First-principles data

TiV2TaC4 (No. 10)
functional: PET-OMat-S (machine-learned potential)
volume: 9.9 Å³/atom

TiNbPb2As2 (No. 99)
functional: GGA-PBEsol
volume: 20.8 Å³/atom

CsRbLi2SnO4 (No. 2)
functional: M08-SO
calculated band gap: 6.94 eV

Cs2NaSbClF5 (No. 107)
functional: HSE06
density: 4.169 g/cm³
mean distance to the nearest neighbour: 2.478 Å
lattice constant a: 6.595 Å
lattice constant c: 9.910 Å
mean distance from the Sb site to its 5 nearest neighbours: 2.201 Å

TiAsSe4 (No. 10)
functional: rev-vdW-DF2
energy of formation: -0.57 eV/atom

Ni3AuS (No. 221)
functional: SOGGA
remark: doubtful
density of states within about 0.2 eV of the Fermi level: 0.542 states/eV per atom

C2H6Zn (P21/c), at 2 GPa
functional: evGW@r²SCAN
calculated smallest direct gap: 7.396 eV

ordered Hf0.8Zr0.2Mn (No. 123), ferromagnetic
functional: GGA-PBEsol
lattice constant a: 3.122 Å
lattice constant c: 15.65 Å
density: 11.76 g/cm³
mean distance to the nearest neighbour: 2.703 Å

Cd2AlIn3Se8 (No. 166)
functional: GGA-PBEsol
elastic constant C13: 39.17 GPa
elastic constant C33: 103.8 GPa
elastic constant C44: 16.47 GPa
Poisson's ratio (Hill average): 0.356
longitudinal speed of sound in a polycrystal: 3.900 km/s
transverse speed of sound in a polycrystal: 1.843 km/s

scandium monophosphide (No. 194), NiAs-type input structure
functional: AM05
volume: 18.8 Å³/atom
experimental value: ScP (Fm-3m): volume 18.74 Å³/atom (diffraction)

HfZr3S6Se2 (No. 156)
functional: TM
median energy of the optical transitions: 3.456 eV

half-Heusler TiNiPb (No. 216)
functional: SCAN
calculated smallest direct gap: 1.317 eV

Ba6MgPbO2 (Fm-3m), +1% biaxial strain in the (001) plane
functional: r²SCAN
volume: 34.3 Å³/atom

InAlAsSb (No. 26)
functional: r²SCAN
bulk modulus: 57 GPa

C20H10N4O2 (P-1), at 4 GPa
functional: r²SCAN+rVV10
volume: 8.4 Å³/atom
experimental value: C20H10N4O2 (P-1) at ambient pressure: volume 10.30 Å³/atom (296 K, diffraction)

inverse perovskite Sc3InN, +1.5% strain applied along the [001] axis
functional: MACE-MPA-0 (machine-learned potential)
volume: 18.1 Å³/atom
experimental value: unstrained Sc3InN (Pm-3m): volume 17.60 Å³/atom (diffraction)

thiogallate-type cadmium aluminum sulfide
functional: GLLB-SC
remark: doubtful
hole mass (harmonic mean over directions): 1.973 m_e

TiSnPtS6 (No. 8)
functional: r²SCAN
calculated smallest direct gap: 1.140 eV

CaHfN2O8 (No. 147)
functional: HSE06
remark: doubtful: it includes the strain energy of another functional's geometry
energy of formation: -1.32 eV/atom

thiocarbamide (No. 18)
functional: rVV10
remark: doubtful
hole mass (harmonic mean over directions): 1.790 m_e

V3Mo4 (No. 139), ε_biax = -0.75% in the (110) plane
functional: r²SCAN
density of states within about 0.2 eV of the Fermi level: 0.590 states/eV per atom
energy relative to the unstrained cell: 1.807 meV/atom
mean in-plane stress, positive in tension: -2.509 GPa

Hf4Mo (No. 166)
functional: rev-vdW-DF2
density of states within about 0.2 eV of the Fermi level: 0.859 states/eV per atom

YUO4 (No. 123), ε_biax = +1.6% in the (001) plane
functional: PBEsol+U+SOC
remark: doubtful
density of states within about 0.2 eV of the Fermi level: 0.197 states/eV per atom

ordered SnTe0.25S1.75 (No. 156), +3% biaxial strain in (0001), no Poisson relaxation
functional: evGW0@r²SCAN
calculated band gap: 1.81 eV